Simulation summary

Within DFT (LDA), hexagonal CuTiSn (P6_3mc, No. 186) is found to have a cell volume per atom of 15.8 Å³/atom.
rhombohedral B6P (R-3m, No. 166) was studied in DFT-r2SCAN, where its cell volume per atom equals 8.7 Å³/atom.
Within PET-OMAD-S (machine-learned potential), orthorhombic GaAlNAs (Pmn2_1, No. 31) is found to have a cell volume per atom of 15.5 Å³/atom.
rhombohedral B2PSb (R3m, No. 160) (8 GPa) was studied in DFT-r2SCAN, where its cell volume per atom equals 14.0 Å³/atom.
Within PET-OMAD-S (machine-learned potential), Ta3Zr3CN2 (P3m1) is found to have a cell volume per atom of 14.5 Å³/atom.
Within PET-OMat-S (machine-learned potential), rhombohedral ordered In0.5Al0.5N (R-3m, No. 166) (12 GPa) is found to have a cell volume per atom of 10.1 Å³/atom.
monoclinic Li2ZnSiSe2S2 (C2, No. 5) was studied in DFT-r2SCAN, where its cell volume per atom equals 21.0 Å³/atom.
tetragonal Ga4AsBi3 (I-42m, No. 121) was studied in r2SCAN-L, where its cell volume per atom equals 29.9 Å³/atom.
orthorhombic ordered KLi2As0.5Sb0.5 (Pmm2, No. 25) was studied in DFT-PBEsol, where its cell volume per atom equals 24.9 Å³/atom.
Within DFT-HSE06, Ge5SSeTe3 (Cm) is found to have a cell volume per atom of 25.5 Å³/atom.
cubic Laves phase MgZn2 was studied in DFT-PBEsol, where its cell volume per atom equals 15.9 Å³/atom. When MgZn2 (P63/mmc) is measured, the volume is 16.23 Å³/atom (diffraction).
Within DFT-r2SCAN, tetragonal ordered AlP0.25As0.5Sb0.25 (P-42m, No. 111) is found to have a cell volume per atom of 23.8 Å³/atom.
tetragonal CaGaAlS4 (P4/nbm, No. 125) was studied in DFT-r2SCAN, where its cell volume per atom equals 22.1 Å³/atom.
tetragonal Mg2AgInS4 (I-42m, No. 121) was studied in r2SCAN+D4, where its cell volume per atom equals 23.3 Å³/atom.
Within DFT-PBEsol, monoclinic ordered Al0.5Ga0.5SbO4 (P2, No. 3) (+1% biaxial strain parallel to (001)) is found to have a cell volume per atom of 10.5 Å³/atom.
Within PET-MAD-S 1.6+D3(BJ) (machine-learned potential), tetragonal Ba4Ge3O10 (I4/mmm, No. 139) (uniaxially strained by -0.75% along [110]) is found to have a cell volume per atom of 13.0 Å³/atom.